Calculated properties

Compound  Symmetry  System  Functional  Ionization energy [eV]  lab value
chalcopyrite AgGaS2  I-42d  (102) surface, ending in S over Ag2Ga2S2, from the bulk band edges  r²SCAN  6.1  -
Mg<sub>4</sub>(CN<sub>2</sub>)N<sub>2</sub>  Pnma, no. 62  (001) slab, top layer Mg, then N, from the bulk band edges  HSE06  3.9  -
yttrium oxyfluoride  Pnma, no. 62  (100) slab, top layer O, then Y, from the bulk band edges  r²SCAN  5.9  -
Mg<sub>2</sub>ZrO<sub>4</sub>  C2/m, no. 12  (100) slab, top layer O, then Mg, from the bulk band edges  HSE06  7.3  -
K<sub>2</sub>Co(HPO<sub>3</sub>)<sub>2</sub>·2H<sub>2</sub>O  C2/m, no. 12  (100) slab, top layer H, then K, from the bulk band edges  r²SCAN+U  4.9  -
Cr<sub>2</sub>XeF<sub>10</sub>  P-1, no. 2  (100) slab, top layer F, then XeF, from the bulk band edges  r²SCAN+U+rVV10  7.9  -
Sr<sub>2</sub>CaO<sub>3</sub>  P-3m1, no. 164  (21-32) slab, top layer Sr<sub>2</sub>CaO<sub>3</sub>, then Sr<sub>2</sub>CaO<sub>3</sub>, from the bulk band edges  r²SCAN  4.0  -
BaY4Si5O17  P21/m  (010) surface, ending in half a plane of O over O and Y, from the bulk band edges  r²SCAN  7.2  -
ordered GeSe<sub>0.5</sub>S<sub>0.5</sub>  Pmc2<sub>1</sub>, no. 26  (010) slab, top layer Ge, then S, from the bulk band edges  r²SCAN+rVV10  4.9  GeSe0.5S0.5 (alloy, Pnma): ionisation energy = 5.6 eV (XPS)
copper metasilicate  Pmma, no. 51  (001) slab, top layer O (out of SiO), then Si (out of SiO) and 2 O, from the bulk band edges  r²SCAN+rVV10  6.9  -
Zr<sub>2</sub>Pt<sub>2</sub>GaBi  I-42d, no. 122  (101) slab, top layer Pt, then ZrBi, from the bulk band edges  r²SCAN  4.4  -
Sr2MgWO6  Fm-3m  (111) surface, ending in half a plane of Mg over SrO3, from the bulk band edges  r²SCAN  4.3  -
magnesium sesquicarbide  C2/m, no. 12  (20-1) slab, top layer C, then Mg, C and Mg, from the bulk band edges  HSE06  4.4  -
Sc2CrF8  C2/m  (221) surface, ending in F (out of ScF) over CrF (out of CrF2) and 2 F, from the bulk band edges  r²SCAN+U  4.8  -
Te3SeO8  P-1  (101) surface, ending in O over O, Se, O, Te (out of Te2O), TeO (out of Te2O), 2 O, O, O and Te, from the bulk band edges  r²SCAN+rVV10  6.6  -
BaCa<sub>6</sub>O(PO<sub>4</sub>)<sub>4</sub>  R-3m, no. 166  (11-20) slab, top layer 2 Ca, then 4 O, from the bulk band edges  r²SCAN  4.3  -
CoSbS  Pbca  (001) surface, ending in S over Co, from the bulk band edges  HSE06  5.6  -
BaCu3O4  Cmmm  (111) surface, ending in O over Cu, from the bulk band edges  r²SCAN  4.2  -
BaLaAgSe<sub>2</sub>S  Cmcm, no. 63  (130) slab, top layer Ag, then BaS, from the bulk band edges  r²SCAN+rVV10  4.6  -
ordered In<sub>0.125</sub>Al<sub>0.875</sub>N  Cm, no. 8  (021) slab, top layer Al<sub>4</sub>N<sub>3</sub>, then N, from the bulk band edges  r²SCAN  6.2  -
barium titanate  P6<sub>3</sub>/mmc, no. 194  (10-11) slab, top layer BaO<sub>2</sub> (out of BaO<sub>3</sub>), then Ba, from the bulk band edges  r²SCAN  4.5  -
Ag<sub>2</sub>GeTe<sub>3</sub>  Cc, no. 9  (11-1) slab, top layer a half layer of Ag, then Ag and Te, from the bulk band edges  r²SCAN+rVV10  5.3  -
hexagonal lanthanum phosphate  -  (11-20) slab, top layer a half layer of O, then a half layer of O, a half layer of La<sub>2</sub>P<sub>2</sub>, a half layer of O, 2 O, a half layer of O and LaP, from the bulk band edges  r²SCAN  7.6  -
Ba<sub>2</sub>VN<sub>3</sub>  Cmce, no. 64  (021) slab, top layer Ba, then N, Ba, N, V, N and BaN<sub>2</sub>, from the bulk band edges  HSE06  2.5  -
Th2O(PO4)2  Cmce  (001) surface, ending in O over P, from the bulk band edges  r²SCAN  9.1  -
half-Heusler ScNiBi  -  (111) slab, top layer Sc, then Ni, from the bulk band edges  r²SCAN  3.3  -
AgAlGeO4  I-4  (110) surface, ending in O over AgAl, from the bulk band edges  HSE06  8.2  -
MgHg<sub>2</sub>S<sub>3</sub>  Cmc2<sub>1</sub>, no. 36  (110) slab, top layer MgHgS<sub>2</sub>, then MgHgS<sub>2</sub>, from the bulk band edges  r²SCAN+rVV10  6.1  -
Mg<sub>6</sub>Bi<sub>2</sub>PN  Fm-3m, no. 225  (100) slab, top layer a half layer of Bi, then Mg, from the bulk band edges  HSE06  4.5  -
Cu(OH)F  P21/c  (11-1) surface, ending in F over Cu, from the bulk band edges  HSE06  8.1  -
Ga<sub>4</sub>TiO<sub>8</sub>  C2/m, no. 12  (71-1) slab, top layer Ga<sub>4</sub>TiO<sub>8</sub>, then Ga<sub>4</sub>TiO<sub>8</sub>, from the bulk band edges  HSE06  8.7  -
Al<sub>4</sub>C<sub>2</sub>SeS  I-4, no. 82  (101) slab, top layer a half layer of Se, then Al, from the bulk band edges  HSE06  6.4  -